First-principles data

crystal & symmetry & theory & remark & maximum zone-center phonon frequency (no LO-TO splitting) [cm-1] & experiment \\
\hline
wurtzite indium(III) nitride & P6_3mc, no. 186 & AM05 & without LO-TO splitting & 560 & InN (F-43m): highest zone-centre phonon = 457 cm⁻¹ (film, Raman scattering) \\
bismuth telluride iodide & P3m1, no. 156 & vdW-DF3-opt2 & without LO-TO splitting & 148 & highest zone-centre phonon = 150 cm⁻¹ (trigonal layered ambient-pressure phase, single crystal, polarised Raman spectroscopy) \\
strontium hexaferrite (SrFe12O19) & - & RPBE & without LO-TO splitting & 599 & SrFe12O19 (hexagonal M-type hexaferrite, P63/mmc): highest zone-centre phonon = 734 cm⁻¹ (film, 300 K, Raman) \\
cubic BZO & Pm-3m, no. 221 & rVV10 & without LO-TO splitting & 491 & highest zone-centre phonon = 516 cm⁻¹ (cubic perovskite, single crystal, infrared reflectivity with Kramers-Kronig analysis) \\
titanium trisulphide & P2_1/m, no. 11 & r2SCAN & without LO-TO splitting & 573 & highest zone-centre phonon = 559 cm⁻¹ (298 K, Ag mode, Raman) \\
CdI2-type zirconium(IV) selenide & - & r2SCAN & without LO-TO splitting & 249 & - \\
lithium trivanadate & P2_1/m, no. 11 & revPBE & without LO-TO splitting & 1018 & - \\
rock-salt SnTe & Fm-3m & B3LYP & negative for an imaginary frequency, so the structure is unstable in this method; without LO-TO splitting & -79 & zone-centre TO phonon = 3.2 meV (rock salt, 4 K) \\
pretulite (scandium orthophosphate) & - & AM05 & without LO-TO splitting & 1062 & - \\
B1 ytterbium monotelluride & - & PET-OMat, harmonic, on a structure that the potential relaxed and DFT didn't & without LO-TO splitting & 146 & zone-centre TO phonon = 98 cm⁻¹ (IR) \\
tetragonal bismuthyl chloride & - & revTPSS & without LO-TO splitting & 474 & - \\
1T-zirconium(IV) sulfide & P-3m1, no. 164 & r2SCAN+D3 & without LO-TO splitting & 329 & highest zone-centre phonon = 335 cm⁻¹ (Raman at room temperature) \\
B1 barium monoxide & - & PET-OMat, harmonic, on a structure that the potential relaxed and DFT didn't & without LO-TO splitting & 96 & highest zone-centre phonon = 146 cm⁻¹ (infrared TO mode) \\
MgAl2O4 spinel & Fd-3m & PBE+D3 & without LO-TO splitting & 750 & highest zone-centre phonon = 768 cm⁻¹ (cubic spinel, single crystal, confocal Raman) \\
ε-iron monosilicide & P2_13, no. 198 & revPBE+D3 & without LO-TO splitting & 501 & highest zone-centre phonon = 436 cm⁻¹ (cubic B20, Raman scattering) \\
B1 rubidium chloride & - & PET-OMAD, harmonic, on a structure that the potential relaxed and DFT didn't & without LO-TO splitting & 111 & RbCl (Fm-3m): highest zone-centre phonon = 118 cm⁻¹ (film, far-infrared transmission) \\